Crystal  Symmetry  System  Theory  Remark  Result  expt.
orthorhombic Ag₂La₄HgSn  Pmmm, orthorhombic  Cd on the Ag site (CdAg) (site 2 of 2), 25% Cd  PBEsol  -  DOS near EF (about ±0.4 eV) 0.997 states/eV per atom  -
dittmarite-type KH₂CoPO₅  -  Ge on the P site (GeP), 1 in 4  r2SCAN+rVV10  -  substitution energy E_sub 3.9 eV  -
GeS (germanium(II) sulfide)  -  freestanding sheet  r2SCAN+rVV10  doubtful  conduction band minimum below the vacuum level 3.9 eV  -
tetragonal Sc₅FeZn₄ (1 1 0) surface  P4/mmm, tetragonal  9.1 Å film  PBEsol  -  DOS near EF (about ±0.2 eV) 1.070 states/eV per atom; spin polarisation near the Fermi level -17.68 %; maximum atom-resolved spin moment 1.337 μ_B  -
orthorhombic MnAl₆  -  Cd on the Al site (CdAl) (site 1 of 3), 1 in 36  r2SCAN  -  DOS near EF (about ±0.4 eV) 0.337 states/eV per atom  -
Ca3MgGe8O20  Pm  -  r2SCAN  -  mass density 5.063 g/cm^3; average distance from each atom to its closest neighbor 1.900 Å; a 7.315 Å; cell length b 5.710 Å; lattice constant c 8.210 Å; β angle of the conventional unit cell 90.03 deg  -
hexagonal TiPtAl  P6₃/mmc, hexagonal  -  r2SCAN  doubtful: the k-mesh, or the interpolation on it, may be too coarse  a 4.420 Å; lattice constant c 5.396 Å  a = 4.393, c = 5.484 Å (single crystal, single-crystal X-ray diffraction)
tetragonal CuHfP₂  P4/nmm, tetragonal  Ag on the Cu site (AgCu), 1 in 8  PBEsol  -  DOS near EF (about ±0.4 eV) 0.288 states/eV per atom  -
cubic MnRuCoGa  F4̄3m, cubic  -  HISS  -  calculated electronic band gap 0.0 eV  -
Ruddlesden-Popper Ba2SnO4  I4/mmm  Si substituting for Sn, 1 in 5  HSE06  -  a 4.088 Å; lattice constant c 13.24 Å; mean dopant-site bond length (CN = 6) 1.860 Å; atomic volume change ΔΩ/Ω0 -3.244 %  -
trigonal ordered Ge₁.₅Si₃.₅C  P3m1, trigonal  neutral Ge vacancy (VGe) (next to 4 Si), 48-atom cell  LDA  -  DOS near EF (about ±0.4 eV) 0.174 states/eV per atom  -
orthorhombic CdZn₂STe₂  C222, orthorhombic  neutral Te-on-Cd antisite defect (TeCd), 24-atom cell, from the pure elements  r2SCAN+D3(BJ)-ATM  -  ΔEf 2.3 eV  -
TaNbWMo  Cmm2  neutral Ta-on-W antisite, 36-atom cell  r2SCAN  doubtful  DOS near EF (about ±0.4 eV) 0.708 states/eV per atom  -
monoclinic ordered Sn₀.₁₂₅Si₀.₈₇₅C  C2, monoclinic  -  HSE06  -  calculated widest band gap in the vicinity of the Fermi level 2.339 eV; calculated energy gap between occupied and unoccupied states 2.339 eV  -
hexagonal Sc₂AlN  P6₃/mmc, hexagonal  -  PET-OMAD-S (machine-learned potential)  -  GH 65.14 GPa; isotropic Young's modulus in the Voigt–Reuss–Hill (VRH) scheme 160.4 GPa; elastic constant C11 191.4 GPa; elastic constant C12 66.26 GPa; elastic constant C13 45.91 GPa; elastic constant C33 197.2 GPa  -
AuCu2GeTe4  I-42m  -  r2SCAN  -  DOS near EF (about ±0.4 eV) 0.424 states/eV per atom  -
Ta7V6  R-3m  (10-11) surface, 12.9 Å film  PBEsol  -  DOS near EF (about ±0.2 eV) 1.176 states/eV per atom  -
rhombohedral Ag₆TeO₆ (silver orthotellurate)  R3̄, rhombohedral  -  SG4  doubtful: the gap is so narrow that the bands may be crossed or inverted  calculated min. direct gap 0.710 eV  -
monoclinic RbNbS₃  Cm, monoclinic  Bi on the S site (BiS) (site 3 of 4), 1 in 18  LDA  doubtful: it includes the strain energy of another functional's geometry  substitution energy E_sub 2.1 eV  -
monoclinic HfZrV₂C₃N  P2/m, monoclinic  -  PET-OMAD-S (machine-learned potential)  -  polycrystalline shear wave velocity 4.565 km s⁻¹; Debye temperature derived from elastic moduli 690.3 K  -
tetragonal Ba₄GeP  P4/mmm, tetragonal  neutral Ba vacancy (VBa), 24-atom cell  HSE06  doubtful: the average over energy may be far from the value at the Fermi level itself, and can even change the other way  DOS near EF (about ±0.4 eV) 0.426 states/eV per atom  -
rhombohedral MgTe (magnesium telluride)  R3̄m, rhombohedral  Bi on the Te site (BiTe), 1 in 14  r2SCAN+D3(BJ)  -  calculated widest band gap in the vicinity of the Fermi level 1.614 eV; calculated energy gap between occupied and unoccupied states 0.643 eV  undoped MgTe (F-43m): band gap = 3.6 eV
orthorhombic La₄SOSe₄  Amm2, orthorhombic  -  SevenNet-l3i5+D3(BJ) (machine-learned potential)  -  Debye temperature derived from elastic moduli 241.8 K  -
orthorhombic MnGaAlO₄  Cmcm, orthorhombic  neutral Ga-on-Mn antisite defect (GaMn), 28-atom cell  B1WC  not the ground state; doubtful: the moment doesn't fit the electron count, so bands are partly filled on this k-mesh  calculated widest band gap in the vicinity of the Fermi level 1.117 eV; calculated energy gap between occupied and unoccupied states 0.000 eV; total magnetic moment per cell 15 μ_B; maximum atom-resolved spin moment 4.569 μ_B  -